Simulation summary

Formula	Symmetry	System	Method	Remark	Result	measured
CdP2	Pna21	-	HSE06 hybrid DFT	-	calculated band gap 2.13 eV	CdP2 (P43212): band gap = 2.06 eV (single crystal, 300 K)
Ba3VO6	Cmc21	Cs substituting for Ba (7-fold site), 16.7% Cs	GGA-PBEsol	doubtful: the cells may differ in a second way, such as a distortion that only some of them made, so their differences needn't come from the stated change	net spin moment of the cell 1 μB	-
monoclinic Au2Ag8In	C2/m	(0 0 1) face, thickness t = 6.2 Å	AM05	-	calculated band gap 0.00 eV	-
cubic V6PdSb	Pm-3	Pt atom occupying a Pd lattice site, 1 out of 4	GGA-PBEsol	-	lattice constant a 4.820 Å; mean distance from the doped site to its 12 nearest neighbours 2.676 Å; change in volume per atom -0.002 %	-
tetragonal NpAs2	P4/nmm	-	GGA-PBEsol	-	lattice constant a 3.908 Å; lattice constant c 7.913 Å; density 10.63 g/cm³; mean distance to the nearest neighbour 2.798 Å; shortest distance between two atoms 2.763 Å	a = 3.962, c = 8.115 Å (ZrSiS type)
orthorhombic Ag4CuIn	Amm2	-	HSE06 hybrid DFT	doubtful: it includes the strain energy of another functional's geometry	formation energy 0.02 eV per atom	-
trigonal Cu2Al3	P-3m1	(11-20) face, thickness t = 8.2 Å	r2SCAN meta-GGA	-	work function 4.54 eV	-
ramsdellite TiO2	Pnma	Mn atom occupying a Ti lattice site, 1 out of 16	r2SCAN meta-GGA	-	net spin moment of the cell 3 μB; largest spin moment on one atom 2.628 μB	-
AuAg2	Immm	Pd substituting for Au, 1 in 9	r2SCAN meta-GGA	-	lattice constant a 2.879 Å; lattice constant b 4.135 Å; lattice constant c 8.678 Å; mean distance from the doped site to its 12 nearest neighbours 2.879 Å; change in volume per atom -0.605 %	-
Ti2WAl	P4/mmm	(110) surface, 9.1 Å film	r2SCAN meta-GGA	-	surface energy 2.41 J/m²	-
orthorhombic ZnSe	Pmmn	(1 0 0) face, thickness t = 8.0 Å	PET-OMat-S+D3(BJ) (machine-learned potential)	-	surface energy 0.46 J/m²	ZnSe (F-43m): surface energy = 0.6 J/m² ((110) face, fracture energy, fracture experiments)
PdAg8	I4/mmm	-	GGA-PBEsol	-	formation energy -0.03 eV per atom	-